| formula | space group | system | method | remark | result | lab value |
|---|---|---|---|---|---|---|
| Rb2Ra2S2O | Cm | - | r2SCAN | - | heat of formation -1.8 eV per atom | - |
| Ti3Sn | I4/mmm | - | r2SCAN | doubtful | ħω_p,c 2.930 eV; ρ0 × λ (∥ c) 13.47 10⁻¹⁶ Ω m² | - |
| RhCu2Ga | P4/mmm | - | PET-MAD-S 1.6 (machine-learned potential) | - | lowest zone-center optical phonon frequency (negative if imaginary) 137.3 1/cm | - |
| V2MoO8 | Cmm2 | +1% [001] uniaxial strain | r2SCAN | - | mean atomic volume 13 Å^3/atom | unstrained V2MoO8 (Cmm2): volume = 13.18 Å³/atom (diffraction) |
| BaSrAuGe | R3m | - | r2SCAN+SOC | - | heat of formation -0.7 eV per atom | - |
| CdSiP2 | I-42d | +2% biaxial strain in the (100) plane | HSE06 | - | calculated minimum vertical band gap 2.151 eV | unstrained CdSiP2 (chalcopyrite, I-42d): smallest direct gap = 2.71 eV (90 K, thermoreflectance) |
| HgSc2SeTe3 | P1 | - | r2SCAN | without LO-TO splitting | highest phonon wavenumber at q = 0 (without LO–TO splitting) 276 1/cm | - |
| Na2HOCl | P21/m | - | LDA | - | mean atomic volume 14 Å^3/atom | - |
| HfZr3Pd2 | P4mm | - | r2SCAN | - | density of states within about 0.2 eV of the Fermi energy 0.637 states/eV per atom | - |
| Mg2YAg | F-43m | - | MS0 | - | heat of formation -0.2 eV per atom | - |
| AlB2-type magnesium diboride | - | -1.5% [11-20] uniaxial strain | PET-OMAD-S (machine-learned potential) | - | strain energy Es 2.950 meV per atom; axial stress under uniaxial loading (tensile positive) -6.473 GPa | - |
| MgSc2In | P4/mmm | - | r2SCAN | - | electrical resistivity at 300 K 24 μΩ cm | - |
| Cd3S2Se | Immm | under an applied pressure of 1 GPa | HSE06 | - | mean atomic volume 21 Å^3/atom | - |
| ZrTi2Se6 | P-3m1 | - | HSE06+D3(BJ) | - | second-order elastic constant C33 63.68 GPa; second-order elastic constant C44 24.58 GPa; Poisson's ratio νH in the Hill approximation 0.184 | - |
| Ti4Ni3Cu | Pmmm | - | r2SCAN | - | lowest zone-center optical phonon frequency (negative if imaginary) -94.89 1/cm | - |
| ScCuNiSn | F-43m | - | PET-OMat-S (machine-learned potential) | without LO-TO splitting | highest phonon wavenumber at q = 0 (without LO–TO splitting) 232 1/cm | - |
| SiTe2 (silicon ditelluride) | Ibam | - | rVV10 | - | mean atomic volume 35 Å^3/atom | - |
| BaRh2GeP | I4mm | - | PBEsol | - | a 3.987 Å; c lattice constant 12.66 Å; calculated density 7.375 g/cc; average nearest-neighbour interatomic distance 2.545 Å | - |
| PtPd2 | P-3m1 | (0001) in-plane biaxial strain of +2% | r2SCAN | - | mean atomic volume 15 Å^3/atom | - |
| Ti6AlSb2 | P-62m | - | SevenNet-l3i5 (machine-learned potential) | doubtful: it relaxed to a cell whose proportions differ from the given one's by over 8%; without LO-TO splitting | highest phonon wavenumber at q = 0 (without LO–TO splitting) 334 1/cm | - |
| BeZnS2 | Pmn2_1 | - | HSE06 | - | calculated minimum vertical band gap 3.881 eV | - |
| ZrAuZn4 | P6/mmm | - | r2SCAN | - | a 4.294 Å; c lattice constant 6.001 Å; calculated density 9.526 g/cc; average nearest-neighbour interatomic distance 2.619 Å | - |
| Ba2MgAgAu4Zn4 | C2/m | - | HISS | - | density of states within about 0.4 eV of the Fermi energy 0.361 states/eV per atom | - |
| Li2MgCl2Br2 | Cmmm | - | PBEsol | without LO-TO splitting | highest phonon wavenumber at q = 0 (without LO–TO splitting) 353 1/cm | - |
| Na2HfF6 (sodium hexafluorohafnate) | P-62m | - | r2SCAN | - | total (electronic + ionic) dielectric constant 9 | - |
| Pd2CuSn2 | P-3m1 | - | PET-OMat-S (machine-learned potential) | - | mean atomic volume 19 Å^3/atom | - |
| full-Heusler HfCo2Sn | - | - | MS2 | - | density of states within about 0.2 eV of the Fermi energy 0.199 states/eV per atom; average vF 5.311 10⁵ m/s; spin polarization around the Fermi energy 99.35 %; largest on-site spin moment 1.132 Bohr magnetons | - |
| AgCu2AsTe4 | Pmn21 | - | LDA | doubtful: it includes the strain energy of another functional's geometry | heat of formation 0.0 eV per atom | - |
| NbAg4 | I4/m | (001) in-plane biaxial strain of -3% | PET-OMAD-S (machine-learned potential) | - | mean atomic volume 16 Å^3/atom | - |
| Nb8V | I4/mmm | - | SevenNet-0 (machine-learned potential) | without LO-TO splitting | highest phonon wavenumber at q = 0 (without LO–TO splitting) 174 1/cm | - |
| Zn2Ga | P-3m1 | - | r2SCAN | - | electrical resistivity at 300 K 8 μΩ cm | - |
| TiMo2N | P4/nmm | - | r2SCAN | - | mean atomic volume 13 Å^3/atom | - |